- Ag2PdO2 [Immm]: HSE06+D3 enthalpy of formation -0.2 eV per atom
- Cr [Im-3m]: OFR2 stiffness matrix element C33 414 GPa, stiffness matrix element C44 108 GPa, stiffness matrix element C66 108 GPa [experimental value: C44 100.8 GPa (single crystal, 300 K)]
- LuNiC2 [Amm2]: PBEsol longitudinal sound speed 5.87 km s⁻¹, transverse acoustic velocity 3.40 km s⁻¹, θ_D 497 K [experimental value: LuNiC2 (monoclinic CDW superstructure, Cm): Debye temperature 500 K (single crystal, calorimetric, low temperature specific heat)]
- Ba6Al4(B6O13)(B6O14)(BO3)2 [P-1]: BLYP theoretical direct gap E_g^dir 4.46 eV
- CaWO4 [I41/a]: r²SCAN+D3 lattice parameter a 5.221 Å, unit cell dimension c 11.277 Å [experimental value: a = 5.245, c = 11.381 Å (298 K, diffraction)]
- MnP-type platinum monosilicide: PBEsol mean atomic volume 15 Å³ per atom [experimental value: volume 14.95 Å³/atom (diffraction)]
- indium(III) arsenide: rev-vdW-DF2 bulk modulus K 51 GPa [experimental value: bulk modulus 57.9 GPa (zincblende)]
- B1 magnesium sulphide: r²SCAN (remark: without LO-TO splitting) top zone-centre optical mode 236 cm^-1 [experimental value: highest zone-centre phonon 240 cm⁻¹ (infrared spectroscopy)]
- L12 ScRh3: revPBE+D3 enthalpy of formation -0.6 eV per atom [experimental value: formation enthalpy -206.8 kJ/mol (powder, direct synthesis calorimetry)]
- CrB-type NbB [Cmcm]: vdW-DF2 longitudinal sound speed 8.07 km s⁻¹, transverse acoustic velocity 4.92 km s⁻¹, θ_D 707 K [experimental value: Debye temperature 566 K (0 K)]
- Tl-2212 (Tl2212): r²SCAN+D4 enthalpy of formation -1.7 eV per atom
- kamiokite (Fe2Mo3O8): r²SCAN+D4 enthalpy of formation -1.9 eV per atom
- BaGa2Ge2O8 [P21/c]: BLYP static dielectric constant ε_0 8 [experimental value: static permittivity 7 (P21/a, ceramic, at ~13 GHz, 98% dense)]
- PrAlO3 [R-3c]: LAK enthalpy of formation -3.5 eV per atom
- gamma-caesium lead iodide [Pnma]: r²SCAN-L enthalpy of formation -1.2 eV per atom [experimental value: formation enthalpy -538.9 kJ/mol (solution calorimetry in DMSO)]
- sapphire (aluminium oxide): r²SCAN+D4 bulk modulus K 260 GPa [experimental value: bulk modulus 253.5 GPa (295 K, Voigt-Reuss-Hill average of measured elastic constants)]
- AlSb [F-43m]: PBE0 theoretical band-gap energy 2.4 eV [experimental value: band gap 1.6 eV (300 K)]
- barite (barium sulphate), r2SCAN-D4 optimized structure: r²SCAN high-frequency dielectric constant 2.75
- β-iron monoboride: r²SCANh enthalpy of formation -0.2 eV per atom [experimental value: formation enthalpy -17 kcal/mol (298 K)]
- lanthanum copper oxytelluride [P4/nmm], at the r2SCAN geometry: HSE06 with spin-orbit coupling theoretical band-gap energy 2.0 eV [experimental value: band gap 2.4 eV (indirect)]
- niobium(V) bromide [P-1]: r²SCAN enthalpy of formation -1.0 eV per atom [experimental value: NbBr5 (monoclinic): formation enthalpy -556 kJ/mol (298 K)]
- NaB15 [Imma]: HSE06+D3 lattice parameter a 5.782 Å, b-axis length 10.173 Å, unit cell dimension c 8.318 Å [experimental value: a = 5.847, b = 10.298, c = 8.415 Å (diffraction, on the paper's own axes)]
- CaAlSiN3 [Cc], on the r2SCAN structure: an optimally tuned hybrid theoretical direct gap E_g^dir 5.43 eV [experimental value: CaAlSiN3 (Cmc21): optical gap 5.3 eV (powder, absorption edge, approximate, diffuse reflection)]
- β-yttrium trifluoride: r²SCAN lattice parameter a 6.373 Å, b-axis length 6.860 Å, unit cell dimension c 4.377 Å [experimental value: a = 6.354, b = 6.854, c = 4.395 Å (diffraction, on the paper's own axes)]
- rhombohedral perovskite caesium germanium chloride: rVV10 enthalpy of formation -1.6 eV per atom
- Rb2Cu2TiS4 [P42/mcm]: vdW-DF2 lattice parameter a 5.783 Å, unit cell dimension c 13.523 Å [experimental value: a = 5.605, c = 13.154 Å (153 K, X-ray diffraction)]
- Ba3Tb2P4S16 [Pbcn]: LAK enthalpy of formation -1.4 eV per atom
- rock-salt samarium(II) telluride [Fm-3m], explicit 4f valence electrons: LDA+U aggregate shear modulus 26.9 GPa, E (polycrystalline average) 66.0 GPa, isotropic Poisson's ratio 0.227, stiffness matrix element C11 110 GPa, stiffness matrix element C12 5.3 GPa, stiffness matrix element C13 5.3 GPa
- CsOH [Cmc21]: B3LYP theoretical direct gap E_g^dir 4.05 eV
- Ca3Al2Si3O12 [Ia-3d]: r²SCAN+D4 bulk modulus K 174 GPa [experimental value: bulk modulus 167.4 GPa (single crystal, single-crystal X-ray diffraction to 7.5 GPa)]
- double perovskite barium magnesium tungstate: r²SCAN frequency of the highest optical mode at Γ with LO–TO splitting 811 cm^-1
- Bi4GeTe7 [P-3m1]: PBE enthalpy of formation -0.2 eV per atom [experimental value: formation enthalpy -191 kJ/mol]